## Sn (tin) (#51), no spin
r2SCAN results
crystallographic density Dx: 5.03 g cm⁻³
E_coh: 3.13 eV/atom
electronic DOS g(EF): 0.01 per eV per atom
observed: Sn (I41/amd): cohesive energy 302.1 kJ/mol (enthalpy of atomization at 298 K); Sn (β (white, tetragonal), I41/amd): density 7.298 g/cm³

## H3 Mn1 Rb1 (#166)
r2SCAN+rVV10 results
calculated VBM–CBM gap: 1.51 eV

## CrVO4-type aluminium phosphate
r2SCAN+rVV10 results
shear modulus G: 106 GPa
E: 255 GPa
observed: AlPO4 (α-quartz type, P3121): shear modulus 33.02 GPa (298 K, Hill average from single-crystal constants, ultrasonic pulse)

## hcp Pb (P63/mmc)
r2SCAN results
net magnetization: 0.00 μB/atom

## Ba1 Cu6 P2 (#139)
r2SCAN+rVV10 results
net magnetization: 0.00 μB/atom

## Cu3ZnAsO8 (R-3m)
r2SCAN results
crystallographic density Dx: 5.69 g cm⁻³
E_coh: 3.72 eV/atom
electronic DOS g(EF): 0.014 per eV per atom

## Br1 H1 O1 Rb2 (#11)
HSE06 results
calculated Eg^dir: 5.07 eV

## NaLi2Zn3P3 (R3m)
r2SCAN results
crystallographic density Dx: 3.45 g cm⁻³
energy relative to the most stable decomposition products: 78 meV/atom
E_coh: 2.63 eV/atom

## ordered Cs₀.₂K₀.₈Br (#51)
r2SCAN results
net magnetization: 0.00 μB/atom

## A15 Ti₃Ir (#223)
PBEsol results
crystallographic density Dx: 9.17 g cm⁻³
electronic DOS g(EF): 1.47 per eV per atom

## MgCdSi2As4 (I-4)
HSEsol results
calculated VBM–CBM gap: 1.80 eV

## Al2 Mg1 Se4 (#164)
r2SCAN+rVV10 results
net magnetization: 0.00 μB/atom

## As1 In1 Y2 (#63), compare: mixture
PBEsol results
GGA-PBEsol atomic volume: 25.51 Å^3/atom
formation energy calculated with the PBEsol functional: -1.033 eV/atom

## Hf6 N1 (#162)
r2SCAN results
mean atomic volume: 19.6 Å^3/atom

## CoO (cobalt monoxide) (#186)
r2SCAN+U results
mean atomic volume: 11.9 Å^3/atom
observed: CoO (Fm-3m): volume 9.65 Å³/atom (diffraction)

## Ba3 Ir1 N3 (#176)
PBE results
calculated VBM–CBM gap: 0.00 eV

## Cl6 Ni1 Rb1 W1 (#17)
r2SCAN+U+rVV10 results
ΔEf: -1.28 eV/atom

## Ag1 Cr1 F6 K1 (#10)
r2SCAN+U results
mean atomic volume: 15.5 Å^3/atom

## Cs1 Pb1 Sc1 Se3 (#63)
r2SCAN+rVV10 results
mean atomic volume: 34.6 Å^3/atom

## Au1 C2 N2 Tl1 (#166)
r2SCAN results
net magnetization: 0.00 μB/atom

## CsCrMo2O8 (P-3m1)
r2SCAN results
ΔEf: -2.27 eV/atom

## Mg3ZrCu2Hg2 (P4mm)
r2SCAN results
ΔEf: -0.16 eV/atom

## Co1 O4 Re1 (#65)
r2SCAN+U results
shear modulus G: 86 GPa
E: 223 GPa

## ZrNi2Be4 (P42/mnm)
r2SCAN results
net magnetization: 0.00 μB/atom

## ordered K₁.₅Na₀.₅PdAs₂ (#59)
HSE06 results
calculated VBM–CBM gap: 1.42 eV

## LiVMoO6 (Cm)
PBE results
crystallographic density Dx: 3.75 g cm⁻³
energy relative to the most stable decomposition products: 40 meV/atom
E_coh: 5.71 eV/atom

## Al5 Ni1 Sc1 Si1 (#160)
r2SCAN results
net magnetization: 0.00 μB/atom

## Ba1 Co1 Gd2 O5 (#71)
PBE results
ΔEf: -2.66 eV/atom

## Ag7 Te4 Tl3 (#6)
PBE results
mean atomic volume: 26.9 Å^3/atom

## Ag2 O4 Re1 (#121)
r2SCAN results
net magnetization: 0.00 μB/atom

## ordered In₀.₅Ga₀.₂₅Al₀.₂₅N (#82)
r2SCANh results
ΔEf: -0.60 eV/atom

## Bi2 Mn1 Sc1 (#58)
r2SCAN results
max. atomic moment: 4.24 μB
μ_0M_s: 0.45 T
magnitude of the spin polarization at the Fermi level: 67 %
energy change from FM to the most stable non-FM ordering: 108 meV per magnetic atom